{"formula": "barium magnesium fluoride (Ba2MgF6)", "sg": "No. 164", "xc": "GGA-PBE", "mean atomic volume [A^3/atom]": 17.3}
{"formula": "cesium gold cadmium sulfide (Cs2Au4CdS4)", "sg": "No. 72", "xc": "vdW-DF-cx", "mean atomic volume [A^3/atom]": 26.7}
{"formula": "LaOs4Sb12", "sg": "Im-3", "case": "at 4 GPa", "xc": "PET-OMAD-S (machine-learned potential)", "mean atomic volume [A^3/atom]": 22.8}
{"formula": "lead lanthanum tantalum oxide (Pb2LaTaO6)", "sg": "No. 38", "xc": "GGA-PBE", "mean atomic volume [A^3/atom]": 18.6}
{"formula": "calcium lanthanum iron oxide (Ca2LaFeO6)", "sg": "No. 148", "xc": "GGA-PBE", "mean atomic volume [A^3/atom]": 13.5}
{"formula": "Ta-W compound TaW6", "sg": "No. 69", "case": "under biaxial strain of -2% in the (010) plane", "xc": "GFN1-xTB (tight binding)", "mean atomic volume [A^3/atom]": 16.6}
{"formula": "NaAuTe", "sg": "P63/mmc", "xc": "PBE+D3(BJ)", "mean atomic volume [A^3/atom]": 25.1, "measured": "volume 25.54 Å³/atom (diffraction)"}
{"formula": "Co-Ag-Cu-Sn compound CoAg3Cu2Sn6", "sg": "No. 164", "case": "+2% [11-20] uniaxial strain", "xc": "GGA-PBEsol", "mean atomic volume [A^3/atom]": 20.0}
{"formula": "As3Ga4Sb", "sg": "No. 121", "xc": "GFN1-xTB (tight binding)", "mean atomic volume [A^3/atom]": 25.3}
{"formula": "K4Cd2CS2", "sg": "P4/mmm", "case": "at 1.5 GPa", "xc": "GGA-PBE", "mean atomic volume [A^3/atom]": 26.2}
{"formula": "C2GeTi4Zn", "sg": "No. 187", "case": "under biaxial strain of -1% in the (10-10) plane", "xc": "GGA-PBE", "mean atomic volume [A^3/atom]": 13.5}
{"formula": "β-Sn", "sg": "I41/amd", "case": "-1.5% biaxial strain in the (001) plane", "xc": "TPSS", "mean atomic volume [A^3/atom]": 27.0, "measured": "unstrained Sn (I41/amd): volume 27.06 Å³/atom (298 K, diffraction)"}
{"formula": "sodium vanadium oxide (NaVO2)", "sg": "No. 12", "xc": "MACE-MPA-0 (machine-learned potential)", "mean atomic volume [A^3/atom]": 11.2}
{"formula": "cobalt vanadium selenide (CoVSe4)", "sg": "No. 65", "case": "external pressure of 10 GPa", "xc": "AM05", "mean atomic volume [A^3/atom]": 17.1}
{"formula": "sodium lithium fluoride (NaLi2F3)", "sg": "No. 71", "case": "external pressure of 4.5 GPa", "xc": "GGA-PBE", "mean atomic volume [A^3/atom]": 9.4}
{"formula": "O2P2WZr", "sg": "No. 8", "xc": "GGA-PBE", "mean atomic volume [A^3/atom]": 18.9}
{"formula": "GeSiO4", "sg": "Cmmm", "case": "+2.4% uniaxial strain along [001]", "xc": "MACE-MPA-0 (machine-learned potential)", "mean atomic volume [A^3/atom]": 8.9}
{"formula": "orthorhombic AsCu3S4", "case": "under biaxial strain of -0.8% in the (001) plane", "xc": "GGA-PBE", "mean atomic volume [A^3/atom]": 18.5, "measured": "unstrained AsCu3S4 (Pmn21): volume 18.46 Å³/atom (diffraction)"}
{"formula": "CO8Si2Sn", "sg": "No. 5", "case": "external pressure of 2 GPa", "xc": "GGA-PBE", "mean atomic volume [A^3/atom]": 12.1}
{"formula": "MnPdTi2O6", "sg": "R3", "xc": "GGA-PBEsol", "mean atomic volume [A^3/atom]": 10.7}
{"formula": "indium copper oxide (In3Cu5O4)", "sg": "No. 8", "xc": "r²SCAN", "mean atomic volume [A^3/atom]": 15.8}
{"formula": "strontium hafnium titanium oxide (Sr2HfTiO6)", "sg": "No. 99", "xc": "SevenNet-l3i5 (machine-learned potential)", "mean atomic volume [A^3/atom]": 13.3}
{"formula": "gallium aluminum nitride (Ga5Al3N8)", "sg": "No. 156", "xc": "GGA-PBEsol", "mean atomic volume [A^3/atom]": 11.0}
{"formula": "strontium aluminum zirconium oxide (SrAl2ZrO6)", "sg": "No. 123", "case": "external pressure of 4 GPa", "xc": "r²SCAN", "mean atomic volume [A^3/atom]": 9.8}
{"formula": "diamond-cubic germanium", "sg": "No. 227", "xc": "GGA-PBE", "mean atomic volume [A^3/atom]": 24.0, "measured": "volume 22.64 Å³/atom (298 K, diffraction)"}
{"formula": "TaNbAsP", "sg": "Imm2", "case": "+1.5% biaxial strain in the (001) plane", "xc": "r²SCAN", "mean atomic volume [A^3/atom]": 16.9}
{"formula": "CdSSe3Zn3", "sg": "No. 160", "case": "-1% [1-100] uniaxial strain", "xc": "DFT-LDA", "mean atomic volume [A^3/atom]": 22.1}
{"formula": "AgCuAuSn", "sg": "F-43m", "xc": "WC", "mean atomic volume [A^3/atom]": 17.1}
{"formula": "cadmium zinc sulfide (CdZnS2)", "sg": "No. 115", "case": "-3% [100] uniaxial strain", "xc": "GGA-PBE", "mean atomic volume [A^3/atom]": 22.7}
{"formula": "Cd2HgS2Se", "sg": "No. 156", "case": "external pressure of 1.5 GPa", "xc": "GGA-PBE", "mean atomic volume [A^3/atom]": 26.9}
{"formula": "Al2PAs", "sg": "R3m", "case": "+2.4% biaxial strain in the (0001) plane", "xc": "PET-OMat-S (machine-learned potential)", "mean atomic volume [A^3/atom]": 23.0}
{"formula": "B3 zinc(II) oxide", "xc": "PET-MAD-S 1.6 (machine-learned potential)", "mean atomic volume [A^3/atom]": 11.8, "measured": "ZnO (P63mc): volume 11.90 Å³/atom (293 K, diffraction)"}